First-principles data

When Sc5Si3 [P6_3/mcm] is calculated with DFT (r2SCAN), the heat of formation is -0.81 eV per atom. Experimentally, it has a formation enthalpy of -719.1 kJ/mol, or -0.9316 eV/atom (solute-solvent drop calorimetry at 1473 K). We ran hybrid DFT (HSE06) on FeZrSbO6 [P312] and found that its heat of formation is -2.19 eV per atom. We ran DFT (r2SCAN) on SrZrO3 [P6_3/mmc] and found that its heat of formation is -3.48 eV per atom. Experiment gives SrZrO3 (Pnma) a formation enthalpy of -1767.3 kJ/mol (298 K). We ran DFT-LDA on Nb2C [Pnma] and found that its heat of formation is -0.55 eV per atom. In experiments on Nb2C (phase not stated), the formation enthalpy is -45.4 kcal/mol (298 K). We ran DFT (PBEsol) on MgMoN2 [P6_3/mmc] and found that its heat of formation is -1.04 eV per atom. We ran DFT (r2SCAN) on ScMn2Pt9 [P4/mmm] and found that its heat of formation is -0.71 eV per atom. We ran DFT (r2SCAN) on Ce2Rh6Be [Fm-3m] and found that its heat of formation is -0.71 eV per atom. When HfTi3O8 [P2/c] is calculated with hybrid DFT (HSE06), the heat of formation is -3.28 eV per atom. We ran HSEsol on K7Ca8Bi8CuCl48 [P1] and found that its heat of formation is -1.78 eV per atom. We ran r²SCAN+rVV10 on CoNi7Si8 [P-1] and found that its heat of formation is -0.49 eV per atom. When BaLa2PtO5 [P4/mbm] is calculated with r²SCAN+rVV10, the heat of formation is -2.96 eV per atom. We ran hybrid DFT (HSE06) on Mg4ScAl3Cr4S16 [P2/m] and found that its heat of formation is -1.36 eV per atom. We ran r²SCAN+rVV10 on NaMg4P3 [P4/mmm] and found that its heat of formation is -0.67 eV per atom. We ran hybrid DFT (HSE06) on CaTi2O5 [Pmmn] and found that its heat of formation is -3.25 eV per atom. When Cs2Hg3Se4 [Ibam] is calculated with r²SCAN+rVV10, the heat of formation is -0.75 eV per atom. We ran r²SCAN+rVV10 on BaCaAlF7 [P2/c] and found that its heat of formation is -4.17 eV per atom.